Relaxed structures from a DFT study of Cu on B's site in BAs (F-43m)

They can include metastable forms and reference structures, such as a clean host or a free molecule. Learned potentials proposed many of the starting structures, and made any amorphous part.

A periodic cell (As27B26Cu, net moment 2 μB), relaxed in DD-RSH-CAM:
54
Lattice="-7.1767 0 7.1767 0 7.1767 7.1767 -7.1767 7.1767 0" pbc="T T T"
B -4.754 4.754 -0.001
B -2.405 0.006 2.401
B -4.79 2.387 2.403
As -3.588 3.589 3.586
As -5.983 5.984 3.58
As -8.369 8.371 3.58
B -9.568 4.785 4.788
B -4.787 4.789 4.785
B -7.176 7.178 4.784
B -9.565 9.567 4.785
B -4.784 9.57 4.788
As -5.987 3.594 5.975
As -8.372 5.983 5.977
As -3.591 5.988 5.976
As -10.761 8.367 5.976
As -5.981 8.373 5.977
As -8.365 10.761 5.975
B -9.598 2.425 7.176
B -4.768 2.412 7.161
B -7.176 4.79 7.182
B -2.408 4.767 7.161
B -9.566 7.177 7.182
B -4.786 7.179 7.182
B -7.175 9.566 7.182
As -8.374 3.594 8.367
As -10.762 5.978 8.368
As -5.982 5.985 8.373
As -8.37 8.37 8.373
As -3.591 8.377 8.367
As -10.764 10.766 8.373
As -5.978 10.761 8.367
As -13.062 8.474 8.47
As -8.467 13.058 8.47
B -7.178 2.41 9.578
B -9.562 4.792 9.58
B -4.786 4.788 9.572
B -11.948 7.173 9.577
B -7.176 7.178 9.58
B -9.566 9.568 9.572
B -7.174 11.946 9.578
As -8.365 5.987 10.779
As -10.763 8.371 10.765
As -5.987 8.369 10.779
As -13.161 10.766 10.764
As -8.367 10.767 10.764
As -10.766 13.161 10.765
B -9.583 7.191 11.955
B -7.193 9.589 11.955
B -14.335 11.943 11.955
B -11.945 14.342 11.955
As -8.49 8.5 13.092
As -13.038 13.032 13.092
As -10.764 10.766 13.162
Cu -7.176 7.178 14.306

A periodic cell (As27B26Cu), relaxed in DD-RSH-CAM:
54
Lattice="-7.1767 0 7.1767 0 7.1767 7.1767 -7.1767 7.1767 0" pbc="T T T"
B -7.166 4.766 2.423
B -9.578 7.187 2.419
B -4.775 7.168 2.419
B -7.186 9.589 2.423
As -3.588 3.589 3.59
As -5.973 5.975 3.616
As -8.379 8.381 3.616
B -4.775 4.778 4.807
B -7.176 7.178 4.795
B -9.577 9.578 4.807
As -6.002 3.581 5.976
As -8.377 5.979 5.981
As -3.575 6.003 5.977
As -10.777 8.353 5.977
As -5.976 8.376 5.981
As -8.35 10.774 5.976
B -4.817 2.365 7.15
B -7.18 4.785 7.18
B -2.359 4.814 7.15
B -9.572 7.174 7.18
B -4.78 7.182 7.18
B -7.172 9.571 7.18
As -8.374 3.583 8.365
As -10.778 5.98 8.363
As -5.982 5.985 8.366
As -8.37 8.37 8.366
As -3.575 8.375 8.363
As -10.764 10.766 8.385
As -5.978 10.772 8.365
As -13.107 8.436 8.538
As -8.422 13.096 8.538
B -9.571 4.787 9.563
B -4.788 4.791 9.561
B -7.176 7.178 9.566
B -9.564 9.565 9.561
B -4.781 9.569 9.563
As -8.37 5.983 10.761
As -10.756 8.372 10.768
As -5.982 8.373 10.761
As -13.159 10.773 10.767
As -8.369 10.759 10.767
As -10.772 13.16 10.768
B -9.583 7.198 11.926
B -4.769 7.158 11.926
B -7.199 9.588 11.924
B -14.33 11.944 11.924
B -11.958 9.572 11.957
B -9.57 11.96 11.957
As -8.46 8.476 13.073
As -13.069 13.057 13.073
As -10.764 10.766 13.165
Cu -7.176 7.178 14.317
B -9.586 9.592 14.323
B -11.943 11.94 14.323
